compound & space group & system & functional & remark & result & experiment \\
\hline
Mg$_3$O$_4$Zn & Pm$\bar{3}$m, cubic & - & PW91 & - & energy of mixing from MgO and ZnO in the Fm-3m structure -5.457 meV/atom & - \\
antifluorite Mg$_2$Si & - & (111) face, thickness t = 11.0 Å & HSE06@PBE & - & calculated smallest direct gap 1.845 eV & bulk Mg2Si (Fm-3m): smallest direct gap = 2.17 eV (roughly, at 77 K, by reflectivity) \\
Hf2SnGeO8 & Pm & - & DFT-LDA & - & volume 10.8 Å³/atom & - \\
NbTaW$_2$ & P2/m, monoclinic & neutral V$_{Nb}$, 32 atoms per supercell, pure elements as reference & SevenNet-l3i5 (machine-learned potential) & - & formation energy 2.56 eV & - \\
InBP2 & R3m & - & DFT (PBEsol) & - & volume 17.9 Å³/atom & - \\
CGa$_2$O & P3m1, trigonal & neutral V$_{C}$, 36-atom supercell & MS2 & - & density of states within about 0.4 eV of the Fermi level 0.033 states/eV per atom & - \\
Al$_2$AsInSb$_2$ & Cm, monoclinic & (010) face, thickness t = 6.6 Å & PET-OMat-S+D3(BJ) (machine-learned potential) & - & surface energy 0.71 J/m2 & - \\
CNZr$_2$ & R$\bar{3}$m, rhombohedral & B$_{C}$, substituted fraction x = 1/7 & DFT (PBEsol) & - & substitution energy 0.99 eV & - \\
CoMn$_2$NiP$_2$ & Pmn2$_1$, orthorhombic & (100) face, thickness t = 6.8 Å & DFT (PBEsol) & - & work function 4.66 eV & - \\
scheelite-type CaMoO$_4$ & - & (001) face, thickness t = 5.7 Å & DFT (PBE) & - & electron affinity 3.56 eV & - \\
BaSn3 & P63/mmc & - & DFT-LDA & - & formation energy -0.56 eV/atom & formation enthalpy = -0.49 eV/atom (relative to gray tin) \\
InSbTe$_3$ & R3m, rhombohedral & - & rev-vdW-DF2 & - & calculated band gap 0.00 eV & - \\
Al$_3$Ga$_2$NP$_4$ & Cm, monoclinic & (010) face, thickness t = 5.6 Å & SevenNet-0 (machine-learned potential) & - & surface energy 0.72 J/m2 & - \\
AuO$_2$Rb & Cmcm, orthorhombic & (100) face, thickness t = 7.1 Å & DFT (PBEsol) & - & electron affinity 2.94 eV & - \\
θ-Al$_2$Cu & I4/mcm, tetragonal & neutral V$_{Al}$, supercell of 24 atoms, under aluminum-rich conditions & DFT-LDA & doubtful: it includes the strain energy of another functional's geometry & formation energy 1.52 eV & - \\
Ag & Cmcm, orthorhombic & - & MACE-MPA-0 (machine-learned potential) & - & volume 18.0 Å³/atom & Ag (Fm-3m): volume = 16.87 Å³/atom (diffraction) \\
GeSi$_7$Sn$_2$ & Cm, monoclinic & - & HSEsol & - & calculated band gap 0.77 eV & - \\
Al$_2$AsGa$_3$P$_4$ & Cm, monoclinic & neutral V$_{P}$ (site 3 of 4), 30-atom supercell & DFT-LDA & doubtful: the moment doesn't fit the electron count, so bands are partly filled on this k-mesh & calculated widest gap near the Fermi level 0.781 eV; calculated gap between filled and empty levels 0.000 eV & - \\
α-BrNTi & Pmmn, orthorhombic & 2D form, 2 monolayers & RPBE & - & calculated smallest direct gap 0.623 eV & - \\
PdPtSi & C2/m, monoclinic & - & MACE-MPA-0 (machine-learned potential) & doubtful & volume 15.6 Å³/atom & - \\
MgSSeSn & R3m, rhombohedral & Ag$_{Mg}$, substituted fraction x = 1/7 & DFT-LDA & - & substitution energy 2.36 eV & - \\
stishovite (O$_2$Si) & - & (100) face, thickness t = 10.6 Å & DFT (PBE) & - & ionization energy 8.58 eV & O2Si (amorphous): ionisation energy = 9.4 eV \\
Cu10Hg2Sb4S13 & I-42m & Ca substituting for Cu (site 1 of 3), 1 in 10 & DFT (PBEsol) & - & substitution energy -2.77 eV & - \\
O$_6$ReW & P4/mmm, tetragonal & neutral V$_{O}$ (next to 2 W), 32-atom supercell & DFT (PBE) & - & density of states within about 0.4 eV of the Fermi level 0.267 states/eV per atom & - \\